Computed values

crystal & space group & system & lab value & theory & remark & result \\
\hline
single gas-phase pair of neutral B and Cu atoms & - & lowest electronic state found, classical scattering by the repulsive part of the potential, by centre-of-mass energy & - & scalar-relativistic MP2 & not checked against measurements & transport cross section at 100 eV 1.80 Å²; transport cross section at 300 eV 1.02 Å²; transport cross section at 1000 eV 0.457 Å²; transport cross section at 3000 eV 0.184 Å² \\
nickel disilicide & Fm-3m & - & - & RPBE + Boltzmann transport with electron-phonon scattering & the same calculation in r2SCAN missed its lab check & phonon contribution to the electrical resistivity at 295 K 11.5 uOhm cm; carrier mean free path of the electrons at 295 K, as the ρλ product over the electron-phonon resistivity 10.9 nm \\
aqueous cleavage of the Ga-O bond of [Ga(OH)3-OSi(OH)3]⁻ (a cluster model of a silicate of Ga) by H2O2 (keeping its O-O bond) & - & 3 further explicit waters, etchant at 1 mol/L, a path on which the metal first binds the new group & - & PBE0-D3(BJ)/SMD//B3LYP-D4 & this method missed its lab check; the metal has fewer neighbors than in many solids, so may react far more easily than its film; the metal may hold too few waters; ωB97M-V's barriers on metals are below measured ones; forms with a further bridge, which can be much lower, were left out & effective activation Gibbs energy at 25 °C (maximum rise above the lowest preceding minimum, reactants included) 63.9 kJ mol⁻¹; log10 of the reaction rate per bond in 1/s from the Eyring equation at 25 °C with 1 M etchant 1.6 \\
ScPdGa & Pnma & r2SCAN structure, axes b < a < c & - & r²SCAN+SOC + Boltzmann transport with a constant mean free path & the same calculation in r2SCAN missed its lab check; a component's sign depends on the scattering that is assumed; so anisotropic that a polycrystal's value can lie far from the mean & ordinary Hall coefficient R0 at 295 K in a weak field parallel to a (negative for electron-like carriers) 3.86 ×10⁻¹⁰ m³/C; ordinary Hall coefficient R0 at 295 K in a weak field parallel to b (negative for electron-like carriers) -0.336 ×10⁻¹⁰ m³/C; weak-field ordinary Hall constant at 295 K for a c-axis field (positive if hole-like) -0.684 ×10⁻¹⁰ m³/C; directional mean of the ordinary Hall coefficient for ωcτ ≪ 1 at 295 K (RH < 0 for electrons) 0.945 ×10⁻¹⁰ m³/C \\
reaction Ru(dmpd)2* → Ru(dmpd)* + dmpd* on Ru(0001) & - & dmpd: 2,4-dimethylpentadienyl & - & r²SCAN+rVV10//rev-vdW-DF2 & the same calculation in rev-vdW-DF2 missed its lab check; the saddle is mainly another motion than the bond's breaking; further bonds break past the saddle & activation energy from the adsorbed reactant 0.92 eV; transition-state energy referenced to the vapour-phase reactant -0.61 eV \\
SiH3I(ads) → SiH2I(ads) + H(ads) on the Cu(111) surface & - & - & - & harmonic transition-state theory on RPBE//rev-vdW-DF2 & - & common logarithm of the rate constant of the back reaction in s⁻¹ per site, at 300 °C and unit coverages 6.6; log10 of the reactive sticking coefficient at 300 °C -6.5 \\
the reaction Al(dmap)(CH3)* → Al(CH3)* + dmap* on Al/Ni-terminated NiAl(110) & - & dmap: 1-dimethylamino-2-propoxide & - & optB88-vdW//rev-vdW-DF2 & this method puts whole depositions too far uphill & ΔE of reaction with adsorbates at infinite separation 0.80 eV \\
the gas-phase reaction W(CO)5(PMe3) → W(CO)5 + PMe3 & - & - & - & ωB97M(2)//PBE0-D3(BJ) & this method missed its lab check & ΔH_diss(298 K) of the bond 231.8 kJ mol⁻¹ \\
4H-silicon carbide & - & C_Si–H_i complex, 4H polytype, charge 0, spin 1/2, on the hexagonal site of Si, about Cs symmetry, nucleus: H with 1 C at 1.09 Å, part of the defect, 1.65 Å from the atom with the most spin & - & HSE06 hybrid DFT & - & eigenvalue of A(¹H) closest to zero 16.9 MHz; middle principal ¹H HFC value by magnitude -52.5 MHz; strongest principal component of the ¹H hyperfine interaction -52.7 MHz \\
rutile tin dioxide & P4_2/mnm & Zn_i defect & - & DD-RSH-CAM & a further charge may be stable; a lower state may be missing; this method missed its lab check & maximum stable charge state 2 e; lowest thermodynamically stable charge state 0.00 e \\
a-In–Ga–Zn–O with cation ratio In:Ga:Zn = 5:1:6 & - & Zn atom (neighbours O at 1.92, 1.97, 2.10 and 2.35 Å; H at 1.64 Å; nearest metal Zn at 2.78 Å; 1.64 Å from the defect) at an O vacancy holding two H (charge 0; as two H on metals; the missing O was bonded to 1 In and 3 Zn; nearest metals Zn at 1.9 Å, Zn at 1.9 Å, In at 2.1 Å, Zn at 2.2 Å and In at 3.6 Å) & - & r2SCAN meta-GGA & not checked against measurements; a learned potential made the glass; with the core hole its sign may differ & initial-state contribution to the Zn 1s binding energy shift from the average over Zn atoms in the defect-free film 0.29 eV; Zn 1s binding energy shift without final-state effects, relative to the same atom in the absence of the defect 0.64 eV \\
bare Si(100), with buckled dimers (p(2×2)) & - & Si atom (bonded to F and 3 C) of intact adsorbed SiMe3F, coverage 0.85 per nm² & - & PBEsol ΔSCF on r²SCAN+rVV10 geometries & its lab check passed, but had no case like this; at best metastable, as a reacted form is lower; less sure, as electrons probably drifted into a level that the hole pulls down & Si 2p3/2 binding energy (referenced to the vacuum level of the adsorbate-free surface, calibrated to one measured line) 107.17 eV; ΔBE(Si 2p3/2) vs. the substrate peak 2.83 eV \\
reaction Rh(acac)3* → Rh(CH3C(O)CHC(CH2)O)(acac)2* + H* on Rh(111) precovered with 1.3 acac per nm² & - & 1.57 nm² cell, acac: acetylacetonate & - & harmonic transition-state theory on optB88-vdW//rev-vdW-DF2 & the same calculation in rev-vdW-DF2 missed its lab check on clean surfaces' barriers; may be too fast, as any rise to the separated fragments isn't counted & log10 of the forward rate constant in s⁻¹ at 200 °C 8.8; log10 of the forward rate constant in s⁻¹ at 300 °C 9.5; log10 of the forward rate constant in s⁻¹ at 400 °C 10.0 \\
Si substituting for Ni at the coincidence interface of NiAl(110) with Si-terminated 3C-SiC(111) & - & one solute atom per 1.16 nm², matched at 10:14 surface cells, rotated by 10.9°, SiC strained by 1.4% and -0.6% & - & r2SCAN meta-GGA & not checked against measurements; an idealized interface, with no sites tried inside the SiC & ΔE_seg for the lowest-energy segregation site, bulk NiAl substitutional reference (negative = attractive) -0.97 eV \\
Mg-W co-doped wurtzite AlN with 6.25% Mg and 2.08% W on the cation sites & - & stress-free, one quasi-random Al44Mg3WN48 cell & - & r²SCAN+rVV10 & - & mass per unit volume 3.463 g/cc; effective IR-active phonon frequency for E ⊥ c 657 cm⁻¹; effective polar phonon frequency along the c axis 591 cm⁻¹ \\
Pb adatom on free-standing 1H-MoS2 monolayer with a MoS_6 vacancy, one Mo removed with all six nearest S & - & where it lands & - & r²SCAN+rVV10 & this method missed its lab check & absolute out-of-plane displacement from the sheet mid-plane 0.01 Å \\
bare (111)-oriented aluminum surface & - & C atom (bonded to 3 H and N; one of 2 alike) of intact adsorbed SiMe3(NMe2), coverage 0.91 per nm² & - & r²SCAN ΔSCF on r²SCAN+rVV10 geometries & not checked against measurements & C 1s core-electron binding-energy shift excluding final-state screening, relative to C coordinated by 3 H and N in gas-phase SiMe₃(NMe₂), once the work function of the surface without adsorbates is added 1.53 eV \\
alpha-gallium nitride & - & Sb_Ga defect, net spin 1 μB at charge +1 and 0 μB at charge 0 & - & HSE06 + one-dimensional multiphonon theory & one vibration describes it poorly; near or past the s-wave limit, so it only shows fast capture; such values missed their lab check badly, and real capture can be far faster & direct multiphonon electron capture cross-section at 300 K, charge state +1 1.8e-12 cm²; direct multiphonon electron capture cross-section at 150 K, charge state +1 3.5e-12 cm²; direct multiphonon electron capture cross-section at 450 K, charge state +1 1.3e-12 cm²; Cn (300 K, direct multiphonon capture, defect charge q = +1 before capture) 4.8e-05 cm³/s; Ea of the electron capture cross section around 300 K, defect initially in charge state +1 -0.02 eV \\
a-SiO2 with 4.1 surface OH sites per nm² & - & band of the bend of OH bonded to Si (mixed with the Si-O stretch of OH bonded to Si; motion of the slab's own bonds; one mode per cell) at the reacting site before the step O-H* + SiMe3(OEt) → O-SiMe3* + EtOH, 1.5 nm² cell & - & rev-vdW-DF2 & not checked against measurements; one small patch, and a learned potential made the glass; less sure, as it couples to atoms that were held & out-of-plane IR intensity per cell 72 km/mol \\
bare (10-10) face of beta-Si3N4 & - & Cl atom (in Cl2Hf; bonded to Hf) of reacted HfCl4 (split into Cl2Hf (on N and Si) and 2 × Cl (on Si)), coverage 0.76 per nm² & - & r²SCAN on r²SCAN+rVV10 geometries & other products may be lower & ground-state q_Bader(Cl) -0.61 e; Bader charge on Cl in the core-hole state, including the charge of the hole 0.10 e; Bader electrons gained by the adsorbate upon core-hole creation (overestimates the charge transfer) 0.34 \\
adsorbed SiF4 on Si-terminated Mo3Si(110) & - & - & - & optB88-vdW//rev-vdW-DF2 & the same calculation in rev-vdW-DF2 missed its lab check & Ead (negative = bound) -0.29 eV; energy of formation from HF(g), SiH4(g) and H2(g) -5.65 eV \\
gas-phase dissociation MoCp2(OMe)⁺ → MoCp2 + OCH3⁺ (rearranged) & - & - & - & ωB97M-V//ωB97X-D3(BJ) & not checked against measurements & dissociation energy D_0 4.30 eV \\
amorphous In-Zn mixed oxide with a molar In-to-Zn ratio of 5:1 & - & O atom (bonded to 3 In; 2.81 Å from the defect) at interstitial H (charge +1; as a hydroxyl; nearest metals Zn at 2.6 Å, In at 2.7 Å, Zn at 2.8 Å, In at 2.9 Å and In at 3.2 Å) & - & LAK on r²SCAN geometries & such values missed their lab check; a learned potential made the glass & C_Q(¹⁷O) 4.25 MHz \\
parallel bilayer of WSi2N4 on MoSi2N4 in AbBcBbA BcCaCcB stacking & - & sites lettered from the bottom, anions in capitals, strained to a common lattice & - & HSE06 on r²SCAN+rVV10 geometries & not checked against measurements & theoretical band gap 2.19 eV \\
the gas-phase dissociative ionization e⁻ + Hguan → CH3CHNC(N(CH3)2)NHCH(CH3)2⁺ + CH3 + 2 e⁻ & - & parent molecule: N,N'-diisopropyl-N'',N''-dimethylguanidine & - & B2GP-PLYP-D3(BJ)//ωB97X-D3(BJ) & this method's mean absolute error is over its lab check's limit & Eth (thermochemical, 0 K) 7.72 eV \\
hydrogen interstitial defect in a-Ga-Zn-O, Ga/Zn = 1/2 & - & mean over sites & - & HSE06 hybrid DFT & a learned potential made the glass; not checked against measurements; some of its traps are shallow in r2SCAN, and may ionise in a larger cell & formation energy difference ΔEf (OH adjacent to two trapped electrons − hydride, q = -1) -0.10 eV \\
GaAs(110) slab with 2.2 HF per nm² adsorbed on its originally bare surface & - & reaction HF(g) → HF(surface, split or whole), 1.35 nm² cell & - & r²SCAN+rVV10 & this method missed its lab check on metals & integral reaction energy at this coverage, averaged from zero coverage -1.06 eV; coverage-averaged reaction energy, 0.7 nm⁻² → this coverage -1.10 eV \\
one Ti atom on free-standing graphene with a trivacancy & - & - & - & r²SCAN+rVV10 & not checked against measurements; the atom falls into the opening, which then holds it; leaving the opening costs more & permeation barrier across the sheet, referenced to the landing site 0.00 eV \\
a-In–Ga–Zn–O with cation ratio In:Ga:Zn = 5:1:3 & - & O atom (bonded to 4 In; 3.23 Å from the defect) at interstitial H (charge +1; as a hydroxyl; nearest metals In at 2.5 Å, In at 2.7 Å, Zn at 2.8 Å, In at 2.9 Å and In at 3.0 Å) & - & r2SCAN meta-GGA & such values missed their lab check; a learned potential made the glass & C_Q(¹⁷O) -1.05 MHz; electric field gradient asymmetry parameter 0.75 \\
O-deficient t-Hf0.5Zr0.5O2 (P42/nmc) with 1.56% of O sites vacant and uncompensated & - & clamped to the polar phase's (001) plane at 0% biaxial strain, in its own lowest orientation, one quasi-random Hf16Zr16O63 cell & - & r²SCAN+rVV10 & - & effective number of nearest neighbors of Hf 6.4; mean bond length around Hf 2.133 Å; effective number of nearest neighbors of Zr 6.3; mean bond length around Zr 2.148 Å; effective number of nearest neighbors of O 3.2; mean bond length around O 2.140 Å \\
Heusler LiNi2Sn & - & - & a = 5.963 Å (diffraction) & r2SCAN meta-GGA & the lattice has imaginary phonons at 295 K in one or more functionals & unit cell dimension a 5.943 Å \\
amorphous In-Ga oxide (In:Ga = 1:2) & - & O atom (neighbours Ga at 1.82 Å (which has 4 O), Ga at 1.88 Å (4 O), In at 2.15 Å (4 O); 2.87 Å from the defect) at an O vacancy (charge +1; the missing O was bonded to 1 In and 3 Ga; nearest metals In at 2.0 Å, Ga at 2.1 Å, Ga at 2.2 Å, Ga at 2.4 Å and Ga at 3.1 Å) & - & HSE06 on r²SCAN geometries & a learned potential made the glass; this form is never the stable one in HSE06 & spin-up minus spin-down s-electron count in the atomic PAW sphere 0.013 electrons; atomic p spin population (PAW sphere) 0.059 electrons \\